Simulation summary

NiAs-type manganese antimonide | r2SCAN meta-GGA | largest atomic moment: 3.90 μB | magnetisation: 1.00 T | size of the spin polarisation at Fermi level: 5 % | lead of parallel spins over the best other order: 80 meV per magnetic atom; vs experiment: ordered moment = 3.3 μB (NiAs type, powder, for Mn, 293 K, magnetic form factor extrapolated to zero scattering vector, neutron diffraction), saturation magnetisation = 0.892 T (hexagonal)
intermetallic Mn2Pd7Sn3 (I4/mmm) | r2SCAN meta-GGA | formation energy: -0.5 eV per atom
La3Sc5O12 (lanthanum scandium oxide) (Ia-3d), substitutional vanadium impurity at the Sc site | the study of a defect (r2SCAN, against HSE06's band edges) | defect's formation energy in mid-gap, under the growth that favours it: -1.69 eV
Pt2 Sb2 Sn1 Te1 (P2_1) | r2SCAN meta-GGA | formation energy: -0.5 eV per atom
PbTi2O6 (C2/m) | r2SCAN meta-GGA | formation energy: -2.5 eV per atom
La2Zn2O5 (lanthanum zinc oxide) (Pnma) | TASK | calculated excess of the least direct gap over the band gap in TASK: 0.00 eV
CdZr4N3 (cadmium zirconium nitride) (P6_3/mmc) | r2SCAN meta-GGA | formation energy: -1.5 eV per atom
Co3SnSi2 (cobalt tin silicide) (P1) | r2SCAN meta-GGA | formation energy: -0.1 eV per atom
K2MgHfO4 (potassium magnesium hafnium oxide) (P2/m) | r2SCAN meta-GGA | formation energy: -2.7 eV per atom
CdC2S2O6F6 (R-3), (0001) surface | HSE06, as a correction to r2SCAN+rVV10 | ionisation energy by HSE06: 8.89 eV | electron affinity by HSE06 at the most stable face: 1.72 eV
CoNiAs2 (cobalt nickel arsenide) (P-3m1) | r2SCAN meta-GGA | bulk modulus: 151 GPa
Sm2Sn2O7 (P21/c) | r2SCAN meta-GGA (remark: 4f levels left out) | calculated band gap: 2.9 eV
intermetallic LaRhPt2 (R-3m) | r2SCAN meta-GGA | volume: 19 Å³ per atom
MnFe2Ge3 (manganese iron germanide) (Cmmm), (110) surface | r2SCAN meta-GGA | work function: 4.6 eV
TaCoB2 (tantalum cobalt boride) (Pnma) | r2SCAN meta-GGA | bulk modulus: 314 GPa
Nd2 O4 (C2/m), (201) surface | r2SCAN meta-GGA | surface energy: 1.0 J/m²
AcAu3Si (I4mm), (112) surface | r2SCAN meta-GGA (remark: on the Si side of (112), with the saddle 0.43 eV below the gas) | barrier to splitting gaseous H2O in r2SCAN: 0.00 eV
Ca4IrO6 (calcium iridium oxide) (R-3c) | r2SCAN+rVV10 (remark: the magnetic order is undecided) | largest atomic moment: 0.45 μB | magnetisation: 0.08 T | lead of parallel spins over the best other order: 4 meV per magnetic atom; vs experiment: ordered moment = 0.42 μB (for Ir, 4 K, neutron powder diffraction)
LiBeN (lithium beryllium nitride) (P2_1/c), (100) surface, against: water | r2SCAN+rVV10 | semilocal ionisation energy: 3.60 eV | semilocal electron affinity: 0.41 eV
intermetallic Tc3FeGa4 (P4/mmm) | r2SCAN meta-GGA (remark: the magnetic order is undecided) | largest atomic moment: 2.57 μB | magnetisation: 0.61 T | size of the spin polarisation at Fermi level: 48 % | lead of parallel spins over the best other order: 0.0 meV per magnetic atom
Ir2BeGa (Fm-3m) | r2SCAN meta-GGA | bulk modulus: 262 GPa
HgSnSe (mercury tin selenide) (P2_1/m) | r2SCAN+rVV10 | density: 7.74 g/cm³ | energy above competing phases: 72 meV/atom | cohesive energy: 2.53 eV/atom | states at Fermi level: 0.10 per eV per atom
S2 Te4 Zr3 (P3m1) | HSE06+D3 | magnetic moment: 0.0 μB per atom
SiSe2 (P21/c) | r2SCAN+rVV10 | bulk modulus: 15 GPa